First-principles data

Calculations on tetragonal Cs2PbSnI6 [P4/m, No. 83] (at 2 GPa) with HSE06@PBE yield a calculated smallest valence-to-conduction band gap at the same k-point of 0.584 eV. In experiments on Cs2PbSnI6 (alloy, Pnma), the band gap is 1.35 eV (film, optical absorption onset). Calculations on Ga5InN6 [P4/mmm] with PBE0 yield a calculated smallest valence-to-conduction band gap at the same k-point of 2.868 eV. Calculations on monoclinic InZnSiN3 [Cc, No. 9] ((001) plane strained biaxially by +2.4%, remaining dimensions unchanged) with GLLB-SC yield a calculated smallest valence-to-conduction band gap at the same k-point of 2.822 eV. Calculations on trigonal Y2InN3 [P-3m1, No. 164] (at 10 GPa) with GW (G0W0@LDA) yield a calculated smallest valence-to-conduction band gap at the same k-point of 2.893 eV. With HSE06@PBE, we obtain for trigonal KAlMo2O8 [P-3m1, No. 164] (biaxial ε∥ = -1.2%, (0001) plane) a calculated smallest valence-to-conduction band gap at the same k-point of 5.681 eV. With PBE+D3, we obtain for GaBAs2 [R3m] (+2% biaxial strain in the (10-10) plane) (remark: doubtful: the gap is so narrow that the bands may be crossed or inverted) a calculated smallest valence-to-conduction band gap at the same k-point of 0.140 eV. With DFT-LDA, we obtain for SnPb7S2Se6 [Pm] (remark: doubtful: the gap is so narrow that the bands may be crossed or inverted) a calculated smallest valence-to-conduction band gap at the same k-point of 0.103 eV. With DFT-LDA, we obtain for 1T-HfS2 [P-3m1, No. 164] ([1-100]–[0001] shear strain: +0.75%) a calculated smallest valence-to-conduction band gap at the same k-point of 1.561 eV. With HSE06@PBE, we obtain for monoclinic AlB2N2P [Cm, No. 8] (uniaxial [001] strain of -1%) a calculated smallest valence-to-conduction band gap at the same k-point of 2.847 eV. Calculations on BaPbPI [Pmm2] (at 2 GPa) with DFT (PBE) (remark: doubtful: the gap is so narrow that the bands may be crossed or inverted) yield a calculated smallest valence-to-conduction band gap at the same k-point of 0.783 eV. With HSE06@PBE, we obtain for tetragonal K3ZnH5 [I4/mcm, No. 140] (biaxial ε∥ = -0.75%, (001) plane) a calculated smallest valence-to-conduction band gap at the same k-point of 4.857 eV. Calculations on TiSiC2 [P63mc] (+3% biaxial strain in the (0001) plane, other dimensions held) with mBJ yield a calculated smallest valence-to-conduction band gap at the same k-point of 1.819 eV. With GW (G0W0@PBE), we obtain for antifluorite Li2S a calculated smallest valence-to-conduction band gap at the same k-point of 5.981 eV. With HSE06 hybrid DFT, we obtain for CuBr-IV [P4/nmm, No. 129] (biaxial ε∥ = +2.25%, (001) plane) (remark: doubtful: the cell may not be fully relaxed) a calculated smallest valence-to-conduction band gap at the same k-point of 2.410 eV. In experiments on unstrained CuBr (zinc blende, F-43m), the band gap is 3.07 eV (0 K, direct). Calculations on monoclinic PtPdSe4 [P2_1/c, No. 14] with DFT (PBEsol) (remark: doubtful: the gap is so narrow that the bands may be crossed or inverted) yield a calculated smallest valence-to-conduction band gap at the same k-point of 0.427 eV. Calculations on trigonal Al2GaP2As [P3m1, No. 156] with PBE0@PBE yield a calculated smallest valence-to-conduction band gap at the same k-point of 3.037 eV. Calculations on wurtzite CdTe [P63mc] with HSE06@PBE yield a calculated smallest valence-to-conduction band gap at the same k-point of 1.524 eV. Experiment gives CdTe (P63mc) a band gap of 1.47 eV (film, UV-Vis absorption). With B3PW91, we obtain for Janus SnSSe [P3m1, No. 156] a calculated smallest valence-to-conduction band gap at the same k-point of 2.312 eV. Calculations on trigonal ordered InSe0.75S0.25 [P3m1, No. 156] with B3LYP yield a calculated smallest valence-to-conduction band gap at the same k-point of 1.478 eV. Calculations on NaAuO [Cmme] with DFT (PBEsol) yield a calculated smallest valence-to-conduction band gap at the same k-point of 1.681 eV. With AM05, we obtain for monoclinic Mg2GeSnO6 [Cc, No. 9] a calculated smallest valence-to-conduction band gap at the same k-point of 2.296 eV. Calculations on hexagonal ZnS with GW (G0W0@PBE) yield a calculated smallest valence-to-conduction band gap at the same k-point of 3.210 eV. As measured, ZnS (P63mc) has a band gap of 3.91 eV (2H, 2 K, gap at Gamma). With GW (G0W0@PBE), we obtain for ZnTe [F-43m] a calculated smallest valence-to-conduction band gap at the same k-point of 1.753 eV. In experiments on it, the band gap is 2.26 eV. With HSE06@PBE, we obtain for Sr2NI [R-3m] a calculated smallest valence-to-conduction band gap at the same k-point of 3.014 eV. With revTPSS, we obtain for rhombohedral Ba2SrP2O8 [R-3m, No. 166] a calculated smallest valence-to-conduction band gap at the same k-point of 5.742 eV. With HSE06 hybrid DFT, we obtain for cubic Ca2OsH6 [Fm-3m, No. 225] (biaxial ε∥ = +1%, (110) plane) a calculated smallest valence-to-conduction band gap at the same k-point of 4.036 eV. With LAK, we obtain for hexagonal-diamond Ge (remark: doubtful: the gap is so narrow that the bands may be crossed or inverted) a calculated smallest valence-to-conduction band gap at the same k-point of 0.115 eV. With HSE06 hybrid DFT, we obtain for cubic LaAlO3 [Pm-3m, No. 221] (biaxial ε∥ = -2%, (001) plane) a calculated smallest valence-to-conduction band gap at the same k-point of 4.745 eV. As measured, unstrained LaAlO3 (R-3c) has a band gap of 5.6 eV (single crystal, optical measurement). Calculations on orthorhombic ordered AlP0.5As0.5 [Pmn2_1, No. 31] (biaxial ε∥ = -0.8%, (001) plane) with HSE06 hybrid DFT yield a calculated smallest valence-to-conduction band gap at the same k-point of 2.429 eV. With DFT (PBEsol), we obtain for a 2D sheet of SnPt2S2Te3Se (uniaxial strain of -2.4% parallel to the shortest primitive vector) a calculated smallest valence-to-conduction band gap at the same k-point of 1.264 eV. With HSE06@PBE, we obtain for YAlO3 [Imma] a calculated smallest valence-to-conduction band gap at the same k-point of 6.300 eV. Calculations on Mg3ZnO4 [C2/m] with DFT-LDA yield a calculated smallest valence-to-conduction band gap at the same k-point of 3.682 eV.